1. hexagonal NaBaP in #189: G0W0 with the Wannier-Mott model (from r²SCAN) G0W0-BSE energy of the first direct exciton 1.78 eV
2. orthorhombic CsMnHfAsS2 in #63: HSE06 volume 26.6 Å³ per atom
3. C14 Laves phase MgZn2: r²SCAN magnetic moment 0.00 μB/atom
4. trigonal BiCoIrO6 in #149: r²SCAN ΔE_f -1.07 eV/atom
5. tetragonal LaAcTa2O8 in #82: r²SCAN ΔE_f -3.50 eV/atom
6. orthorhombic LaPt2Tl in #51: r²SCAN ΔE_f -0.86 eV/atom
7. hexagonal Mg2Ni3Bi in #194: r²SCAN volumetric mass density 7.67 g cm⁻³, ΔE vs. competing phases 116 meV per atom, cohesion energy 3.35 eV/atom, electronic density of states at the Fermi level N(E_F) 0.35 per eV per atom
8. CuMoF4 in I41md: r²SCAN+U with spin-orbit coupling θ_cant 0.28 °, weak moment m_WFM per magnetic atom 0.013 μB
9. triclinic Cs3Fe4(PO4)4 in #1: r²SCAN (remark: the magnetic order is undecided) highest magnetic moment on any atom 3.55 μB, μ_0M 0.43 T, abs(P(E_F)) 100 %
10. rhombohedral YCuZn2Te4 in #160: r²SCAN ΔE_f -0.81 eV/atom
11. triclinic Na2RuIrO6 in #2: r²SCAN+rVV10 ΔE_f -1.31 eV/atom
12. monoclinic beryllium polyphosphate (BeP2O6) in #12: r²SCAN high-frequency dielectric constant ε_∞ (r2SCAN) 2.03
13. orthorhombic CuSi2P3 in #44: r²SCAN bulk modulus B_0 105 GPa
14. Nb4SiTe4 in P4/mcc: r²SCAN+rVV10 magnetic moment 0.00 μB/atom
15. orthorhombic NaVCl3 in #63: r²SCAN+U+rVV10 highest magnetic moment on any atom 2.42 μB, μ_0M 0.00 T, FM stabilisation energy against the most favourable competing order -130 meV per magnetic atom
16. double perovskite Cs2KBiF6: G0W0@r²SCAN (with r²SCAN's spin-orbit coupling added) calculated E_g^dir (G0W0+SOC) 7.27 eV, calculated G0W0+SOC direct–fundamental gap difference 0.00 eV
17. hexagonal indium zinc sulfide in #164: HSE06 calculated direct gap E_g^dir 1.03 eV; vs measured: ZnIn2S4 (hexagonal, P63mc): optical gap 2.44 eV (powder, hydrothermal flower-like particles about 1 um across, approximate value, UV-vis diffuse reflectance)
18. LaPtAu in Pnma: r²SCAN+rVV10 shear modulus 31 GPa, modulus of elasticity in tension 84 GPa
19. rock-salt potassium iodide: r²SCAN+U calculated direct gap E_g^dir 4.58 eV; vs measured: band gap 6.0 eV (rocksalt)
20. rhombohedral TlNbF6 in #148: r²SCAN magnetic moment 0.00 μB/atom
21. hexagonal SnTa2MoS6 in #182: r²SCAN volumetric mass density 6.16 g cm⁻³, ΔE vs. competing phases -11 meV per atom, cohesion energy 5.31 eV/atom
22. monoclinic ordered Rb0.5Na0.5FeO2 in #4: PBE volume 15.5 Å³ per atom
23. cubic ordered Ba0.5Sr0.5Zr0.5Ti0.5O3 in #216: HSE06 calculated direct gap E_g^dir 3.95 eV, volumetric mass density 5.76 g cm⁻³, ΔE vs. competing phases 29 meV per atom
24. hexagonal NbNiB in #189: r²SCAN volume 11.0 Å³ per atom; vs measured: NbNiB (Cmcm): volume 11.41 Å³/atom (diffraction)